Computed values

Calculations on KHgSnF6 (space group P-1) with r2SCAN meta-GGA yield a cell volume per atom of 16.6 A^3/atom.
With r2SCAN+rVV10, we obtain for orthorhombic P2 S4 Se2 Ti1 (space group Fdd2) a D$_{calc}$ of 2.83 g/cm^3, an E$_{hull}$ (compound itself excluded from the hull) of -1 meV/atom and an E$_{coh}$ of 3.93 eV per atom.
With r2SCAN with the coupling to phonons, we obtain for Ca3Hg2 (space group P4/mbm) an electronic specific heat coefficient γ calculated with r2SCAN of 10.59 mJ/(mol K²).
With r2SCAN meta-GGA, we obtain for orthorhombic H2 Li2 Pd1 Pt1 (space group Cmmm) a phonon-limited resistivity along the most conductive direction at room temperature of 3.02 μΩ·cm.
Calculations on hexagonal Be1 Li1 P3 Rh6 (space group P-6m2) with anisotropic Eliashberg theory in PBEsol yield a superconducting transition temperature from anisotropic Eliashberg theory of 0.1 K.
With r2SCAN meta-GGA, we obtain for hexagonal H1 Pd1 (space group P6$_{3}$mc) a cell volume per atom of 9.3 A^3/atom. When H1 Pd1 (Fm-3m) is measured, the volume is 8.52 Å³/atom (diffraction).
Calculations on rhombohedral K1 Lu1 S2 (space group R-3m) with a calculation of effective masses (r2SCAN on HSE06's structure, without spin-orbit coupling) yield an avg. m$_{h}$* of 0.82 mₑ, an electron effective mass for density of states calculations of 1.40 mₑ, a m*$_{e}$ along the lightest axis of 0.48 mₑ, an electron effective mass in the heaviest direction of 0.74 mₑ, an energy separation to the next conduction band at the CBM of 2.72 eV and a density of states effective mass of holes m$_{dh}$ of 1.69 mₑ.
Calculations on orthorhombic B2 C1 Th1 (space group Pmma) with GGA-PBE yield a net spin moment of 0.00 μB per atom.
With r2SCAN+rVV10, we obtain for monoclinic Cl1 H1 In2 Se3 (space group Cm) a D$_{calc}$ of 4.38 g/cm^3, an E$_{hull}$ (compound itself excluded from the hull) of 83 meV/atom and an E$_{coh}$ of 3.03 eV per atom.
With r2SCAN meta-GGA, we obtain for NaAsF6 (space group I4/m) a clamped-ion dielectric permittivity ε(∞) of 1.73, a frequency of the softest optical mode at the Brillouin-zone center of 15 1/cm and a wavenumber of the highest vibrational mode at the Brillouin zone center with TO–LO splitting of 734 1/cm.
With DD-r2SCANH with spin-orbit coupling, we obtain for Hg2P3Cl (space group C2/c) a calculated E$_{g}$ of 1.81 eV.
Calculations on double perovskite Ba₂CdWO₆ with r2SCAN meta-GGA yield a formation energy per atom of -2.64 eV per atom.